Computed values

Compound & Space group & System & Functional & Remark & Result & observed \\
\hline
In$_2$Ga$_2$SSe$_3$ & P3m1, #156 & +1% biaxial strain parallel to (0001) & PET-MAD-S 1.6+D3(BJ) (machine-learned potential) & - & energy relative to the unstrained cell 1.597 meV/atom; mean in-plane stress, positive in tension 0.966 GPa & - \\
1T-CrSe$_2$ & - & +1.5% biaxial (0001) strain at constant perpendicular cell length & rev-vdW-DF2 & - & magnetic moment 0.74 μB/atom & - \\
Sn3Si & P3m1 & - & LAK & - & formation energy 0.17 eV/atom & - \\
Al6 Mn6 Y1 & No. 71 & - & DFT-PBE & - & largest spin moment on one atom 1.890 μB & - \\
Ti$_3$Al$_5$ & Pmmm, #47 & +1% biaxial strain parallel to (010) & DFT-PBEsol & - & longest distance from Al to its first shell of neighbours 2.930 Å; strain normal to the (010) plane -0.772 % & - \\
MoWO$_5$ & Cmmm, #65 & - & DFT-PBEsol & - & formation energy -1.90 eV/atom & - \\
RuNiGeSi & P21/m & +1.5% biaxial strain in the (010) plane & DFT-PBE & - & lattice constant a 5.682 Å; lattice constant b 3.047 Å; lattice constant c 6.451 Å; density 7.748 g/cm³; mean distance to the nearest neighbour 2.404 Å; shortest distance from Ge to its first shell of neighbours 2.460 Å & - \\
NiRu & P4/mmm, #123 & cell parameters taken from NiFe & DFT (LDA) & - & magnetic moment 0.00 μB/atom & - \\
CsCl-type LiAu & Pm-3m & - & DFT-PBEsol & doubtful & volume 14.3 Å³/atom & - \\
H2CdO2 & Cm & - & SevenNet-0+D3(BJ) (machine-learned potential) & - & formation energy -1.14 eV/atom & H2CdO2 (P-3m1): formation enthalpy -560.7 kJ/mol (298.15 K, precipitated) \\
InGaAlN3 & Cc & - & HSE06@PBE & - & calculated band gap 2.87 eV & - \\
AgNiCu$_2$Al$_4$ & Pmmm, #47 & - & DFT-PBEsol & - & density of states within about 0.2 eV of the Fermi level 0.238 states/eV per atom & - \\
B$_6$N$_3$AsP$_2$ & Cm, #8 & +2% biaxial strain parallel to (001) & DFT-PBEsol & - & volume 9.2 Å³/atom & - \\
α-NaAlO$_2$ & - & - & DFT-PBE & - & volume 9.8 Å³/atom & - \\
ErCr6Si6 & Cmcm & - & DFT-PBE & - & formation energy -0.37 eV/atom & - \\
SnSi$_7$C$_8$ & P3m1, #156 & - & GFN1-xTB (tight binding) & - & lowest optical phonon at the zone centre (negative if imaginary) 67.95 cm⁻¹ & - \\
Cu3Au-type Ag$_3$Au & - & - & EAM (force field) & - & bulk modulus 113 GPa & - \\
chalcopyrite MgSiP2 & I-42d & +3% biaxial strain in the (001) plane & DFT-PBE & - & strain normal to the (001) plane -4.740 % & - \\
Cd$_5$Pb$_3$Te$_8$ & Cm, #8 & - & HSE03 & - & calculated band gap 1.37 eV & - \\
WReO6 & P4/mmm & +3% biaxial strain in the (110) plane & DFT-r2SCAN & - & density of states within about 0.2 eV of the Fermi level 0.178 states/eV per atom; energy relative to the unstrained cell 31.56 meV/atom; mean in-plane stress, positive in tension 12.35 GPa & - \\
Ni$_2$Zn$_2$SbAs & P4mm, #99 & -1% strain applied along the [001] axis & DFT-PBEsol & - & mean transverse strain 0.332 % & - \\
AlGa2P3 & P3m1 & - & GFN1-xTB (tight binding) & - & volume 22.1 Å³/atom & - \\
In$_4$N$_3$Cl$_3$ & Cm, #8 & +0.5% biaxial strain parallel to (001) & DFT-r2SCAN & - & calculated band gap 0.31 eV & - \\
Li3BiO4 & Pmn21 & - & DFT-r2SCAN & - & electron effective mass 0.58 m_e & - \\
In$_5$GaP$_6$ & P3m1, #156 & - & PBE+D4 & - & electron effective mass 0.07 m_e & - \\
RuCoPd$_2$Si$_8$ & P4mm, #99 & +3% biaxial (001) strain at constant perpendicular cell length & DFT-PBEsol & - & density of states within about 0.4 eV of the Fermi level 0.320 states/eV per atom; energy relative to the unstrained cell 25.11 meV/atom; mean in-plane stress, positive in tension 8.427 GPa & - \\
TaC & P6$_3$/mmc, #194 & - & DFT-PBE & - & volume 11.8 Å³/atom & TaC (Fm-3m): volume 11.04 Å³/atom (diffraction) \\
Co$_6$TiSiGe$_5$ & P6mm, #183 & +1.5% strain applied along the [0001] axis & DFT-PBE & - & magnetic moment 0.00 μB/atom & - \\
WMoS$_4$ & R3m, #160 & +3% [1$\bar{1}$00] uniaxial strain, lateral dimensions fixed & PBE+D3(BJ) & - & calculated smallest direct gap 1.389 eV & unstrained Mo0.5W0.5S2 (alloy, P63/mmc): smallest direct gap 1.86 eV (300 K, A exciton transition energy, exciton binding not added) \\
Zn$_5$S$_2$Se$_2$Te & I$\bar{4}$m2, #119 & - & PBEsol0 & - & calculated smallest direct gap 2.753 eV & - \\
Y$_4$N$_3$F$_3$ & C2, #5 & - & PET-MAD-S 1.6 (machine-learned potential) & without LO-TO splitting & highest zone-center phonon 604 cm-1 & - \\
NiBi$_2$Te$_4$ & - & sheet & DFT-PBEsol & - & density of states within about 0.2 eV of the Fermi level 0.698 states/eV per atom & - \\